DFT results

r2SCAN+rVV10 run on O4Sn3Zn (space group P4mm, no. 99), under 4.5 GPa finished: lattice constant a = 3.776 Å, lattice constant c = 8.552 Å, density = 6.612 g/cm³, mean distance to the nearest neighbour = 2.111 Å, shortest distance from Sn to its first shell of neighbours = 2.180 Å, longest distance from Sn to its first shell of neighbours = 2.225 Å
r²SCAN run on ordered Sn0.5Ge0.5Te (space group C2/m, no. 12), C2/m atomic arrangement finished: lattice constant a = 22.60 Å, lattice constant b = 4.369 Å, lattice constant c = 7.654 Å, density = 6.244 g/cm³, mean distance to the nearest neighbour = 3.010 Å, β of the conventional cell = 109.5 °
GGA-PBE run on CSi7 (space group P3m1, no. 156), uniaxially strained by -1.6% along [11-20] finished: lattice constant a = 3.678 Å, lattice constant c = 12.24 Å, density = 2.443 g/cm³, mean distance to the nearest neighbour = 2.182 Å, shortest distance from C to its first shell of neighbours = 1.918 Å, longest distance from C to its first shell of neighbours = 1.918 Å
r²SCAN run on LaLuRu6Si4 (space group P6/mmm, no. 191), under 1.5 GPa finished: lattice constant a = 5.557 Å, lattice constant c = 7.214 Å, density = 8.888 g/cm³, mean distance to the nearest neighbour = 2.537 Å, shortest distance from Lu to its first shell of neighbours = 3.208 Å, longest distance from Lu to its first shell of neighbours = 3.607 Å
GGA-PBEsol run on CoNi7Si3Ge (space group Pm) finished: lattice constant a = 4.945 Å, lattice constant b = 3.703 Å, lattice constant c = 7.070 Å, density = 8.039 g/cm³, mean distance to the nearest neighbour = 2.306 Å, β of the conventional cell = 90.44 °
GGA-PBE run on ordered NiGe0.5Si0.5 (space group Pmc2_1, no. 26), -0.5% isotropic strain within the (010) plane finished: lattice constant a = 3.393 Å, lattice constant b = 5.777 Å, lattice constant c = 5.272 Å, density = 7.010 g/cm³, mean distance to the nearest neighbour = 2.315 Å, shortest distance from Si to its first shell of neighbours = 2.287 Å
rev-vdW-DF2 run on Ge2SbScTe5 (space group P3m1, no. 156), under 4 GPa finished: lattice constant a = 4.109 Å, lattice constant c = 16.63 Å, density = 6.487 g/cm³, mean distance to the nearest neighbour = 2.878 Å, shortest distance from Te to its first shell of neighbours = 2.845 Å, longest distance from Te to its first shell of neighbours = 3.189 Å
rev-vdW-DF2 run on Ge2Ga2Te5 (space group P-3m1) finished: lattice constant a = 4.121 Å, lattice constant c = 16.62 Å, density = 6.269 g/cm³, mean distance to the nearest neighbour = 2.841 Å, shortest distance from Ge to its first shell of neighbours = 2.901 Å, longest distance from Ge to its first shell of neighbours = 2.976 Å
GGA-PBEsol run on Sn3SiC4 (space group P-43m) finished: lattice constant a = 4.858 Å, density = 6.262 g/cm³, mean distance to the nearest neighbour = 2.018 Å, shortest distance from Si to its first shell of neighbours = 1.928 Å, longest distance from Si to its first shell of neighbours = 1.928 Å
rev-vdW-DF2 run on orthorhombic germanium selenide, -1% isotropic strain within the (100) plane finished: lattice constant a = 11.11 Å, lattice constant b = 3.859 Å, lattice constant c = 4.328 Å, density = 5.427 g/cm³, mean distance to the nearest neighbour = 2.587 Å, shortest distance from Ge to its first shell of neighbours = 2.587 Å; vs expt.: GeSe (orthorhombic Pnma): a = 10.828, b = 3.834, c = 4.382 Å (300 K, Pnma setting, powder XRD, on the paper's own axes); unstrained GeSe (orthorhombic, Pnma): density = 5.6 g/cm³ (298 K)
GGA-PBEsol run on alpha-tungsten finished: lattice constant a = 3.156 Å, density = 19.41 g/cm³, mean distance to the nearest neighbour = 2.734 Å; vs expt.: a = 3.16 Å (bcc, 298 K), density = 19.3 g/cm³ (bulk)
GGA-PBE run on C3Nb2W (space group P-3m1, no. 164) finished: lattice constant a = 3.145 Å, lattice constant c = 7.696 Å, density = 10.22 g/cm³, mean distance to the nearest neighbour = 2.212 Å, shortest distance from W to its first shell of neighbours = 2.194 Å, longest distance from W to its first shell of neighbours = 2.194 Å
GGA-PBEsol run on α-quartz SiO2 (space group P3221), -1% uniaxial strain along [11-20] finished: lattice constant a = 4.952 Å, lattice constant c = 5.457 Å, density = 2.598 g/cm³, mean distance to the nearest neighbour = 1.621 Å, shortest distance from Si to its first shell of neighbours = 1.620 Å, longest distance from Si to its first shell of neighbours = 1.625 Å; vs expt.: unstrained SiO2 (low quartz (α quartz), P3121): a = 4.913, c = 5.405 Å; unstrained SiO2 (α-quartz (low quartz), P3121): density = 2.65 g/cm³
GGA-PBEsol run on alpha-iron, bcc starting configuration finished: lattice constant a = 2.788 Å, density = 8.559 g/cm³, mean distance to the nearest neighbour = 2.414 Å, shortest distance from Fe to another atom = 2.414 Å; vs expt.: a = 2.866 Å (α (bcc), 298 K), density = 7.87 g/cm³ (α, bcc, 298 K)
PBE+D3(BJ) run on AsCl2Fe4P (space group P4mm, no. 99), spin polarisation off finished: lattice constant a = 3.600 Å, lattice constant c = 19.97 Å, density = 5.134 g/cm³, mean distance to the nearest neighbour = 2.191 Å
GGA-PBE run on NbCoPtSi3 (space group Pmc21) finished: lattice constant a = 3.519 Å, lattice constant b = 9.339 Å, lattice constant c = 5.333 Å
GGA-PBEsol run on CaCu5-type Co5La, +1.6% isotropic strain within the (11-20) plane finished: lattice constant a = 4.961 Å, lattice constant c = 3.988 Å, density = 8.632 g/cm³, mean distance to the nearest neighbour = 2.490 Å, shortest distance from Co to its first shell of neighbours = 2.412 Å, longest distance from Co to its first shell of neighbours = 2.513 Å; vs expt.: unstrained Co5La (P6/mmm): a = 5.109, c = 3.97 Å (diffraction), density = 8.03 g/cm³ (approximate)
GGA-PBEsol run on AgSbOSe (space group P3m1) finished: lattice constant a = 3.804 Å, lattice constant c = 18.94 Å, density = 6.813 g/cm³, mean distance to the nearest neighbour = 2.364 Å
GGA-PBEsol run on FeCoO2 (space group P4/mmm), -0.75% biaxial strain in the (001) plane (remark: not the ground state) finished: lattice constant a = 2.967 Å, lattice constant c = 4.223 Å, density = 6.556 g/cm³, mean distance to the nearest neighbour = 2.098 Å, shortest distance from Fe to its first shell of neighbours = 2.098 Å, longest distance from Fe to its first shell of neighbours = 2.111 Å
GGA-PBE run on HfTiSi4 (space group Amm2), +1.5% uniaxial strain along [100] finished: lattice constant a = 3.671 Å, lattice constant b = 3.597 Å, lattice constant c = 14.07 Å, density = 6.054 g/cm³, mean distance to the nearest neighbour = 2.551 Å, shortest distance from Si to its first shell of neighbours = 2.422 Å
r²SCAN run on ThAu (space group Cmcm), -1.5% biaxial strain in the (001) plane finished: lattice constant a = 3.793 Å, lattice constant b = 11.63 Å, lattice constant c = 4.671 Å, density = 13.82 g/cm³, mean distance to the nearest neighbour = 3.032 Å, shortest distance from Au to its first shell of neighbours = 2.945 Å
GGA-PBEsol run on ordered Mg0.25Cd0.5Zn0.25O (space group Pm, no. 6), uniaxially strained by +1% along [001] finished: lattice constant a = 5.234 Å, lattice constant b = 3.400 Å, lattice constant c = 6.192 Å, density = 5.704 g/cm³, mean distance to the nearest neighbour = 2.026 Å, shortest distance from Mg to its first shell of neighbours = 1.962 Å
GGA-PBEsol run on Fe2CoPtNi8 (space group Amm2) finished: lattice constant a = 3.530 Å, lattice constant b = 4.980 Å, lattice constant c = 14.97 Å, density = 10.54 g/cm³, mean distance to the nearest neighbour = 2.441 Å, shortest distance from Pt to its first shell of neighbours = 2.490 Å
PBE+D3(BJ) run on GaIn2SSe2 (space group Cm, no. 8), +1.6% isotropic strain within the (100) plane finished: lattice constant a = 19.67 Å, lattice constant b = 3.946 Å, lattice constant c = 9.469 Å, density = 4.967 g/cm³, mean distance to the nearest neighbour = 2.532 Å, shortest distance from In to its first shell of neighbours = 2.542 Å
r²SCAN run on PbZrO3 (PZO) (space group Amm2, no. 38) finished: lattice constant a = 4.138 Å, lattice constant b = 5.895 Å, lattice constant c = 6.022 Å, density = 7.832 g/cm³, mean distance to the nearest neighbour = 2.101 Å, shortest distance from Zr to its first shell of neighbours = 2.020 Å; vs expt.: a = 4.134, b = 5.89, c = 5.897 Å (diffraction, on the paper's own axes); PbZrO3 (Pbam): density = 8.3 g/cm³
GGA-PBEsol run on HfZrSe4 (space group I-4m2), at 1.5 GPa finished: lattice constant a = 5.246 Å, lattice constant c = 10.58 Å, density = 6.678 g/cm³, mean distance to the nearest neighbour = 2.620 Å, shortest distance from Hf to its first shell of neighbours = 2.618 Å, longest distance from Hf to its first shell of neighbours = 2.623 Å
r²SCAN run on As3NSi3 (space group P6_3/m, no. 176), +1.5% isotropic strain within the (0001) plane finished: lattice constant a = 9.394 Å, lattice constant c = 3.785 Å, density = 3.709 g/cm³, mean distance to the nearest neighbour = 2.018 Å, shortest distance from As to its first shell of neighbours = 2.364 Å, longest distance from As to its first shell of neighbours = 2.410 Å
GGA-PBEsol run on Ga2IrPtSc4 (space group R-3m, no. 166), +1.6% isotropic strain within the (0001) plane finished: lattice constant a = 4.695 Å, lattice constant c = 22.38 Å, density = 8.239 g/cm³, mean distance to the nearest neighbour = 2.781 Å, shortest distance from Sc to its first shell of neighbours = 2.761 Å, longest distance from Sc to its first shell of neighbours = 2.878 Å
GGA-PBEsol run on Y2ZnSe4 (space group P3m1), at 1.5 GPa finished: lattice constant a = 4.507 Å, lattice constant c = 11.93 Å, density = 4.423 g/cm³, mean distance to the nearest neighbour = 2.549 Å
rev-vdW-DF2 run on InB7N8 (space group Cmm2), at 2 GPa finished: lattice constant a = 5.319 Å, lattice constant b = 12.26 Å, lattice constant c = 4.574 Å, density = 3.369 g/cm³, mean distance to the nearest neighbour = 1.492 Å, shortest distance from In to its first shell of neighbours = 1.863 Å
GGA-PBEsol run on BaCa2Ti3O9 (space group Cmmm), +1.5% biaxial strain in the (100) plane finished: lattice constant a = 5.465 Å, lattice constant b = 16.73 Å, lattice constant c = 3.951 Å, density = 4.643 g/cm³, mean distance to the nearest neighbour = 2.096 Å, shortest distance from Ti to its first shell of neighbours = 1.930 Å
PBE+D3(BJ) run on VSn3S8 (space group P2/m), -0.75% uniaxial strain along [100] finished: lattice constant a = 6.255 Å, lattice constant b = 3.573 Å, lattice constant c = 11.29 Å, density = 4.368 g/cm³, mean distance to the nearest neighbour = 2.489 Å, shortest distance from S to its first shell of neighbours = 2.358 Å